First-principles data

ZnCo3Ca2 [R-3m] / GGA-PBEsol / volume: 15.6 Å³/atom
YBaLiICl5 [P1] / SCAN (remark: doubtful) / hole mass (harmonic mean over directions): 4.156 m_e
MnAg2GeSe4 [I-42m] / GGA-PBEsol (remark: without LO-TO splitting) / highest zone-center phonon frequency: 251 cm-1
CrScO4 [I41/amd], ferromagnetically ordered / r²SCAN / formation energy: -2.67 eV/atom
CdNi3 [I4/mmm], lattice fixed to that of Ni3Ga / r²SCAN / density of states within about 0.2 eV of the Fermi level: 1.000 states/eV per atom / mean Fermi velocity: 2.305 10⁵ m/s / spin polarisation near the Fermi level: -70.27 % / shear modulus (Hill average): 75.30 GPa / Young's modulus (Hill average): 208.7 GPa / elastic constant C11: 365.6 GPa
cadmium metasilicate [R-3] / r²SCAN / volume: 10.4 Å³/atom; vs measured: CdSiO3 (P21/c): volume 12.62 Å³/atom (293 K, diffraction)
Hg3Cd5S7Se [P3m1] / DFT-LDA (remark: doubtful: it includes the strain energy of another functional's geometry) / formation energy: -0.50 eV/atom
NiCo4Ir3 [P4mm] / r²SCAN (remark: doubtful) / volume: 12.4 Å³/atom
1T-MoS2 [P-3m1], at 4 GPa / r2SCAN+D3(BJ) / change in volume: -6.397 %
Al2InP2Sb [Cm] / HSE (remark: doubtful) / hole mass (harmonic mean over directions): 0.244 m_e
wurtzite gallium phosphide, strained +4.5% in shear between [1-100] and [0001] / HSE / calculated smallest direct gap: 2.094 eV / hole mass (harmonic mean over directions): 0.288 m_e / energy relative to the unstrained cell: 6.020 meV/atom / shear stress: 2.105 GPa; vs measured: GaP (wurtzite, P63mc): band gap 2.13 eV (nanostructure, 4 K); unstrained GaP (sphalerite, F-43m): hole mass 0.67 m_e
AsBi3Se2Te4 [Imm2] / MS-PBEl / density of states within about 0.2 eV of the Fermi level: 0.572 states/eV per atom
CdAu2GeS4 [Pmn21] / r²SCAN / volume: 23.4 Å³/atom
Al3Co4Nb [P4/mmm] / GGA-PBEsol / density of states within about 0.2 eV of the Fermi level: 0.427 states/eV per atom
CdCa3 [Cmcm] / r²SCAN / density of states within about 0.2 eV of the Fermi level: 1.014 states/eV per atom
layered perovskite distrontium ruthenate [I4/mmm] / MS1 / volume: 13.8 Å³/atom; vs measured: volume 13.75 Å³/atom (diffraction)
CoMn3 [P4/nmm] / BEEF-vdW / net magnetic moment: 0.00 μB/atom
Ti2CN [P-3m1], P-3m1 order with 100% unlike pairs / GFN1-xTB (tight binding) / volume: 9.6 Å³/atom
TiZrThO6 [Cm], under uniaxial strain of -1.6% in the [100] direction / HSE / longest distance from Th to its first shell of neighbours: 2.357 Å / mean transverse strain: 0.561 %
RuMoNb2 [P4/mmm] / PET-OMat-S (machine-learned potential) / bulk modulus: 220 GPa
Cu3AsS4 [P-43m], +2% (111) biaxial strain, out-of-plane dimension fixed / GGA-PBEsol / density of states within about 0.2 eV of the Fermi level: 0.373 states/eV per atom / energy relative to the unstrained cell: 7.944 meV/atom / mean in-plane stress, positive in tension: 3.526 GPa
Hf3Ba4O10 [I4/mmm] / GGA-PBEsol / volume: 15.1 Å³/atom
BiLaCa2O6 [R-3] / r²SCAN / elastic constant C33: 158.0 GPa / elastic constant C44: 55.99 GPa / Poisson's ratio (Hill average): 0.285 / longitudinal speed of sound in a polycrystal: 5.812 km/s / transverse speed of sound in a polycrystal: 3.189 km/s / elastic Debye temperature: 424.8 K
ZnAg2GeS2Se2 [Fmm2] / HSE / calculated band gap: 1.06 eV
Ba2MgAgAl4 [C2/m], +1.6% uniaxial strain along [010] / TM / density of states within about 0.2 eV of the Fermi level: 0.709 states/eV per atom
HfPo [Fm-3m] / HSE / calculated band gap: 0.00 eV
Ga3ZnCo4 [R-3m] / PET-OMat-S (machine-learned potential) / lowest optical phonon at the zone centre (negative if imaginary): 123.9 cm⁻¹
ordered Ag3OCl0.5Br0.5 [Cmmm] / WC / shear modulus (Hill average): 6.53 GPa / Young's modulus (Hill average): 19.09 GPa / Poisson's ratio (Hill average): 0.461 / longitudinal speed of sound in a polycrystal: 3.477 km/s / transverse speed of sound in a polycrystal: 0.935 km/s / elastic Debye temperature: 122.0 K
Ge2Cd2SeTe3 [P3m1] / rev-vdW-DF2 / density of states within about 0.2 eV of the Fermi level: 0.232 states/eV per atom
Ni3Sn [I4/mmm] / r²SCAN / density: 9.738 g/cm³ / mean distance to the nearest neighbour: 2.585 Å / lattice constant a: 3.726 Å / lattice constant c: 14.48 Å / mean distance from the Sn site to its 12 nearest neighbours: 2.610 Å
B4NP2As [P3m1], 2.5 GPa / r²SCAN / calculated band gap: 0.00 eV
FeMnLu3Sb3O14 [R-3m] / r²SCAN (remark: not the ground state) / net magnetic moment: 0.41 μB/atom